Computed values

At the SevenNet-0 (machine-learned potential) level, Pb₃CdSe₂Te₂ in R3̄m (remark: without LO-TO splitting) shows a highest-frequency Γ mode without LO–TO splitting of 142 1/cm.
At the DFT-PBEsol level, RbNaBa₂P₂ in P4̄m2 (remark: without LO-TO splitting) shows a highest-frequency Γ mode without LO–TO splitting of 213 1/cm.
According to DFT-PBEsol, In₃AlGa₂P₃Sb₃ in P31m (remark: without LO-TO splitting) has a highest-frequency Γ mode without LO–TO splitting of 401 1/cm.
At the MACE-MPA-0 (machine-learned potential) level, Pb₄CdSe₂Te₃ in R3m (remark: without LO-TO splitting) shows a highest-frequency Γ mode without LO–TO splitting of 147 1/cm.
At the rigid-ion Morse (force field) level, Sr₂Al₂O₅ in P4/mmm (remark: without LO-TO splitting) shows a highest-frequency Γ mode without LO–TO splitting of 788 1/cm.
At the DFT-PBEsol level, InAl₃N₄ in Pm ((001) biaxial strain, ε = +1%) (remark: without LO-TO splitting) shows a highest-frequency Γ mode without LO–TO splitting of 757 1/cm.
According to vdW-DF-cx, KLaSn2O6 in P4/mmm (remark: without LO-TO splitting) has a highest-frequency Γ mode without LO–TO splitting of 726 1/cm.
According to PET-OMat-S (machine-learned potential), FeNi₂Te₄ in C2/m (remark: without LO-TO splitting) has a highest-frequency Γ mode without LO–TO splitting of 197 1/cm.
According to SevenNet-l3i5 (machine-learned potential), MnMoRh₂ in P4/mmm (remark: not the ground state; without LO-TO splitting) has a highest-frequency Γ mode without LO–TO splitting of 248 1/cm.
According to MACE-MPA-0 (machine-learned potential), SrCuMg₂F₈ in Cmmm (remark: without LO-TO splitting) has a highest-frequency Γ mode without LO–TO splitting of 459 1/cm.
At the DFT-PBEsol level, ZnSiO₃ (zinc metasilicate) in Ibam (-1% uniaxial strain parallel to [001]) (remark: without LO-TO splitting) shows a highest-frequency Γ mode without LO–TO splitting of 1116 1/cm.
At the PET-OMat-S (machine-learned potential) level, Ag3TeSe3Br in R3m (remark: without LO-TO splitting) shows a highest-frequency Γ mode without LO–TO splitting of 212 1/cm.
According to PET-MAD-S 1.6 (machine-learned potential), Pt₁₀InPb in Pmmm (remark: without LO-TO splitting) has a highest-frequency Γ mode without LO–TO splitting of 176 1/cm.
At the CHGNet 0.3.0+D3(BJ) (machine-learned potential) level, C₁₈H₈B₂N₄O₄ in P1̄ (P = 3 GPa) (remark: doubtful: the cell isn't fully relaxed; without LO-TO splitting) shows a highest-frequency Γ mode without LO–TO splitting of 3240 1/cm.
At the DFT-r2SCAN level, Ba₂PtIrSb₂ in P6̄m2 (remark: without LO-TO splitting) shows a highest-frequency Γ mode without LO–TO splitting of 191 1/cm.
At the DFT-PBEsol level, La₂Si₂O₇ (lanthanum pyrosilicate) in C2/m (remark: without LO-TO splitting) shows a highest-frequency Γ mode without LO–TO splitting of 1001 1/cm.
At the MACE-MPA-0+D3(BJ) (machine-learned potential) level, C₂₂H₁₉NOSe in P1 (P = 1 GPa) (remark: without LO-TO splitting) shows a highest-frequency Γ mode without LO–TO splitting of 3173 1/cm.
At the SevenNet-l3i5 (machine-learned potential) level, Sn₂LaTaO₆ in R3̄ (remark: without LO-TO splitting) shows a highest-frequency Γ mode without LO–TO splitting of 717 1/cm.
According to SevenNet-0 (machine-learned potential), HgZnSTe in R3m (remark: without LO-TO splitting) has a highest-frequency Γ mode without LO–TO splitting of 241 1/cm.
At the PET-OMat-S (machine-learned potential) level, Fe5Pd in P-3m1 (remark: without LO-TO splitting) shows a highest-frequency Γ mode without LO–TO splitting of 264 1/cm.
According to DFT-r2SCAN, Rb₂Pb₂PAs in P3m1 (remark: without LO-TO splitting) has a highest-frequency Γ mode without LO–TO splitting of 264 1/cm.
At the SevenNet-0+D3(BJ) (machine-learned potential) level, HfZrN2O in I4mm (remark: without LO-TO splitting) shows a highest-frequency Γ mode without LO–TO splitting of 688 1/cm.
According to r2SCAN+D3(BJ), SiHBr₃ in P6₃ (P = 4 GPa) (remark: without LO-TO splitting) has a highest-frequency Γ mode without LO–TO splitting of 2380 1/cm.
At the DFT-PBEsol level, KIrS₂ in P6₃/mmc (remark: without LO-TO splitting) shows a highest-frequency Γ mode without LO–TO splitting of 349 1/cm.
At the HSE06+D3(BJ) level, C2F6Hg2O6S2 in P-1 (remark: without LO-TO splitting) shows a highest-frequency Γ mode without LO–TO splitting of 1309 1/cm.
According to GFN1-xTB (tight binding), Pb₃CdSeTe₃ in Cm (remark: without LO-TO splitting) has a highest-frequency Γ mode without LO–TO splitting of 159 1/cm.
According to DFT-PBEsol, NiTlS in C2/m (remark: without LO-TO splitting) has a highest-frequency Γ mode without LO–TO splitting of 382 1/cm.
According to MACE-MPA-0 (machine-learned potential), TaNi₇ in Fm3̄m (remark: without LO-TO splitting) has a highest-frequency Γ mode without LO–TO splitting of 260 1/cm.
At the MACE-MPA-0 (machine-learned potential) level, Hf2FeSi in Amm2 (remark: without LO-TO splitting) shows a highest-frequency Γ mode without LO–TO splitting of 325 1/cm.
At the DFT-r2SCAN level, MgZnSe₂ in P6̄m2 (remark: without LO-TO splitting) shows a highest-frequency Γ mode without LO–TO splitting of 329 1/cm.
In experiments on CH4N2O (P-421m), the highest zone-centre phonon is 3453 cm⁻¹ (film, FTIR transmission). At the HSE06+D3 level, tetragonal urea (CH₄N₂O) (P = 4 GPa) (remark: without LO-TO splitting) shows a highest-frequency Γ mode without LO–TO splitting of 3634 1/cm.
According to PET-OMat-S (machine-learned potential), CdLi2SiTe4 in I-42m (remark: without LO-TO splitting) has a highest-frequency Γ mode without LO–TO splitting of 362 1/cm.